Calculated properties

CuNbO₆W (space group R3, No. 146) was studied in GGA-PBE, where its V/N equals 12.3 Å3/atom.
Within PET-OMat-S (machine-learned potential), Co₃Cu₃FeNb (space group P4̄m2, No. 115) (-2.4% uniaxial strain along [001]) is found to have a V/N of 12.0 Å3/atom.
Within MACE-MPA-0 (machine-learned potential), marcasite FeTe2 (space group Pnnm) is found to have a V/N of 20.6 Å3/atom. As measured, FeTe2 (Pnnm) has a volume of 21.44 Å³/atom (diffraction).
Within SevenNet-l3i5+D3(BJ) (machine-learned potential), GaIn₃SSe₃ (space group P3m1, No. 156) is found to have a V/N of 27.7 Å3/atom.
Fe3TeO6 (space group R3) was studied in GGA-PBE, where its V/N equals 11.4 Å3/atom.
HfO₆Pb₂Ti (space group P4/mmm, No. 123) (at 6 GPa) was studied in GGA-PBEsol, where its V/N equals 12.7 Å3/atom.
Within GGA-PBE, CdPb₂Se₃ (space group Immm, No. 71) is found to have a V/N of 27.9 Å3/atom.
Within GGA-PBEsol, Ca2SnPBr3 (space group P4/mmm) (+0.75% uniaxial strain along [100]) is found to have a V/N of 28.7 Å3/atom.